| Compound | Symmetry | System | expt. | Theory | Remark | Result |
|---|---|---|---|---|---|---|
| Sc₅N₄P | I4/m | (001) slab, 7.1-Å-thick slab | - | MACE-MPA-0 (machine-learned potential) | - | γ_surf 1.0 J m⁻² |
| AgP2VSe6 | C2 | sheet, 1 layer | - | DFT-LDA | - | maximum local spin moment 2.273 μ_B |
| InGaAlP₃ | Cm | (010) slab, 8.0-Å-thick slab | - | DFT (PBE) | - | mean nearest-neighbour distance 2.389 angstrom; slab thickness between the outermost nuclei 6.536 angstrom; minimum nearest-neighbour distance 2.339 angstrom |
| Sb₂O₃ | Pccn | (001) slab, 10.8-Å-thick slab | - | DFT (PBEsol) | - | E_vac − E_VBM 5.4 eV |
| PbCl2-type BaBr₂ | - | (001) slab, 14.8-Å-thick slab | - | PBEsol+D3(BJ) | - | E_vac − E_VBM 6.2 eV |
| rutile-type RuO₂ | - | neutral O-site vacancy (V_O), 24-site supercell | - | r²SCAN+rVV10 | - | density of states within about 0.4 eV of the Fermi energy 0.620 states/eV per atom |
| InGaAlBSb4 | Cm | (010) surface, 8.5 Å film | - | DFT (PBE) | - | γ_surf 0.3 J m⁻² |
| SiGe₃N₄O₂ | P1 | - | - | DFT (PBE) | - | electron band mass 0.38 mₑ |
| rhombohedral Bi₂Se₃ | - | - | formation enthalpy -33.5 kcal/mol (298 K, high-temperature calorimetry) | PBE+D3(BJ) | - | formation enthalpy -0.4 eV/atom |
| monoclinic NaOH | - | neutral H-site vacancy (V_H), 24-site supercell | - | DFT (PBE) | - | calculated maximum gap around the Fermi energy 2.773 eV; calculated energy of the lowest unoccupied state relative to the highest occupied state 0.281 eV |
| 4H-Ge | P63/mmc | - | Ge (Fd-3m): volume 22.63 Å³/atom (diffraction) | PET-MAD-S 1.6+D3(BJ) (machine-learned potential) | - | average volume per atom 23 Å^3/atom |
| Pt3Se4S2 | R3 | - | - | r²SCAN+rVV10 | - | density of states within about 0.4 eV of the Fermi energy 0.176 states/eV per atom |
| ordered Pd₂Ge₀.₅Si₀.₅ | P-6 | Ge-site Zn (Zn_Ge) (site 3 of 3), site fraction 1/6 | - | r2SCAN meta-GGA | doubtful: it includes the strain energy of another functional's geometry | substitution energy E_sub 0.3 eV |
| RhPd | - | (110) slab, slab thickness ca. 8 Å, Miller indices {100} referred to the underlying cubic lattice | - | DFT (PBE) | - | density of states within about 0.2 eV of the Fermi energy 1.770 states/eV per atom |
| RuCuAl4 | I422 | - | - | DFT (PBE) | - | density of states within about 0.4 eV of the Fermi energy 0.487 states/eV per atom |
| ScAl₂As₃ | P-6m2 | Al-site Pb (Pb_Al), 12.5% Pb-doped | - | DFT (PBEsol) | - | density of states within about 0.4 eV of the Fermi energy 0.344 states/eV per atom |
| Sr₂TiSnO₆ | P4/mbm | (100) slab, 8.5-Å-thick slab | - | optB88-vdW | - | electron affinity χ 3.9 eV |
| chalcopyrite MgGeAs₂ | - | - | - | DFT (PBEsol) | - | formation enthalpy -0.2 eV/atom |
| SiGe₅As₃P₃ | - | 2D slab | - | PBE0@PBE | - | E_vac − E_VBM 6.1 eV |
| RuCuAl₂ | Amm2 | - | - | DFT (PBEsol) | - | a-axis lattice constant 3.027 angstrom; b 5.953 angstrom; c-axis length 17.42 angstrom |
| Re3Te2Se2Br | P-1 | sheet, 1 layer | - | PBE+D3(BJ) | - | cleaving energy 0.4 J m⁻² |
| TiTaTe4 | P-3m1 | neutral Te vacancy (next to 3 Ti), 24-atom cell, from the pure elements | - | PBE+D3(BJ) | - | defect formation energy 2.9 eV |
| Ni₂TlS₂ | I4/mmm | - | volume 18.36 Å³/atom (diffraction) | DFT-LDA | - | average volume per atom 17 Å^3/atom |
| ordered In₀.₅Al₀.₅N | R3m | Al-site Pb (Pb_Al), site fraction 1/7 | In0.5Al0.5N (alloy, wurtzite, P63mc): optical gap 2.56 eV (film, sputtered on sapphire, degenerate n-type 10^20-10^21 cm-3, Burstein-Moss shifted) | HSEsol | doubtful: the moment doesn't fit the electron count, so bands are partly filled on this k-mesh | calculated maximum gap around the Fermi energy 0.674 eV; calculated energy of the lowest unoccupied state relative to the highest occupied state 0.000 eV; M_tot per cell 0.750 μ_B; maximum local spin moment 0.144 μ_B |